Simulation summary

Calculations on Pt2NCl in P-4m2 with MACE-MPA-0 (machine-learned potential) (remark: without LO-TO splitting) yield a highest-frequency Γ mode without LO–TO splitting of 481 cm^-1.

With Stillinger-Weber (force field), we obtain for CdHgSSe in P3m1 a V/N of 26.4 Å³ per atom.

Calculations on La2OSe2 in Pnma (constrained to the Gd2OSe2 lattice) with r2SCAN yield a calculated band gap of 1.64 eV.

Calculations on a 2D slab of cadmium iodide (under an in-plane biaxial strain of +1%) with r2SCAN yield a conduction-band effective mass of 0.49 m0.

Calculations on wurtzite gallium nitride with PBE+D3 yield a V/N of 11.7 Å³ per atom. Measurements on GaN (P63mc) find a volume of 11.52 Å³/atom (diffraction).

With PBEsol, we obtain for HfCoNiSi2 in C2 a DOS near E_F (about ±0.4 eV) of 0.597 states/eV per atom and a total energy with respect to the I-4m2-ordered phase of -12.79 meV atom⁻¹.

With r2SCAN, we obtain for ErS in Fm-3m (remark: not the ground state) a magnetic moment of 1.22 μ_B/atom.

Calculations on CuAu-ordered In0.5Ga0.5Sb in P-4m2 (-1% (001) biaxial strain) with PBE+D3(BJ) (remark: without LO-TO splitting) yield a highest-frequency Γ mode without LO–TO splitting of 206 cm^-1.

With PBEsol, we obtain for B2 CoFe in Pm-3m a magnetic moment of 2.25 μ_B/atom. As measured, CoFe (Pm-3m) has a saturation moment per atom of 2.4 μB (nearly complete atomic order).

With PBEsol, we obtain for HfTiO4 in I-4m2 a hole effective mass (harmonic mean over directions) of 2.583 m0.

With PBE+D3(BJ), we obtain for CdAl2SiO6 in P-3m1 a conduction-band effective mass of 0.39 m0.

With AM05, we obtain for Ta3W5 in Pmmm a DOS near E_F (about ±0.2 eV) of 0.498 states/eV per atom.

Calculations on Hf2Ti2MoN5 in I4mm with PET-OMat-S (machine-learned potential) (remark: without LO-TO splitting) yield a highest-frequency Γ mode without LO–TO splitting of 612 cm^-1.

Calculations on C14 TiMn2 (+1% (0001) biaxial strain) with PET-OMat-S (machine-learned potential) yield a V/N of 12.7 Å³ per atom. In experiments on unstrained TiMn2 (P63/mmc), the volume is 13.27 Å³/atom (diffraction).

Calculations on diniobium carbide in P-3m1 (+1% (0001) biaxial strain) with MACE-MPA-0 (machine-learned potential) (remark: without LO-TO splitting) yield a highest-frequency Γ mode without LO–TO splitting of 535 cm^-1.

Calculations on calcium zirconate in P4mm (constrained to the PbZrO3 lattice) with PBE (remark: doubtful) yield a hole effective mass (harmonic mean over directions) of 1.709 m0.

Calculations on hafnium silicate in P-4m2 with r2SCAN yield a V/N of 10.1 Å³ per atom. When HfSiO4 (I41/amd) is measured, the volume is 10.73 Å³/atom (diffraction).

Calculations on 3C-SiC in F-43m with PBE yield a static ε_r of 10.3. In experiments on SiC (F-43m), the static permittivity is 9.7 (3C, 298 K).

With PBEsol, we obtain for Fe2Ni3 in R-3m (+0.75% (0001) biaxial strain) a DOS near E_F (about ±0.2 eV) of 1.195 states/eV per atom, a spin polarization ratio near the Fermi energy of -55.21 %, a largest single-site spin moment (m_max) of 2.450 μB, a strain energy of 1.265 meV atom⁻¹ and an avg. in-plane stress (+ = tension) of 3.062 GPa.

Calculations on ordered GeZr0.5Ti0.5O3 in Pmm2 with r2SCAN (remark: without LO-TO splitting) yield a highest-frequency Γ mode without LO–TO splitting of 837 cm^-1.

Calculations on TiGeSe4 in P2/m with rVV10 yield a D_calc of 5.144 g/cm3, a ⟨d_NN⟩ of 2.593 Å, a lattice parameter a of 5.962 Å, a cell parameter along the b axis of 3.582 Å, a c-axis length of 6.597 Å and a conventional-cell β of 90.25 °.

Calculations on CoPSe3 in R-3 (under 4 GPa pressure) with rev-vdW-DF2 yield a DOS near E_F (about ±0.2 eV) of 0.315 states/eV per atom.

With PET-OMat-S (machine-learned potential), we obtain for ordered ZnSe0.5Te0.5 in P3m1 an elastic stiffness coefficient c44 of 18.91 GPa.

Calculations on ordered Sn0.2Si0.8 in R-3m (constrained to the GeSi4 lattice) with PBE yield a DOS near E_F (about ±0.2 eV) of 0.189 states/eV per atom.

Calculations on InGa4AlSb6 in Cm with PBE yield a formation enthalpy of -0.15 eV/atom.

With PET-OMat-S (machine-learned potential), we obtain for ErYHgCd in F-43m a B_0 of 59 GPa.

Calculations on RuCoIrSi6 in Imm2 with PBE yield a formation enthalpy of -0.43 eV/atom.

With optB88-vdW, we obtain for Cs3Sr in Pm-3m a formation enthalpy of 0.10 eV/atom.

Calculations on GaBP2 in P-3m1 with PET-OMat-S (machine-learned potential) (remark: doubtful: it relaxed to a cell whose proportions differ from the given one's by over 8%) yield a V/N of 15.2 Å³ per atom.

Calculations on lanthanum chromite in Pnma (ferromagnetic (010) sheets with alternating magnetization) with PBEsol+U (remark: doubtful: it includes the strain energy of another functional's geometry) yield an E − E(FM start) of -14.57 meV per Cr atom.

Calculations on Ge6SeTe5 in Cm with LDA yield a lowest zone-centre optic mode frequency (negative when imaginary) of 40.30 cm^-1.

Calculations on Li2MnO2F in Cc (+2% biaxial strain in (001), no Poisson relaxation) with PBEsol yield a magnetic moment of 0.67 μ_B/atom.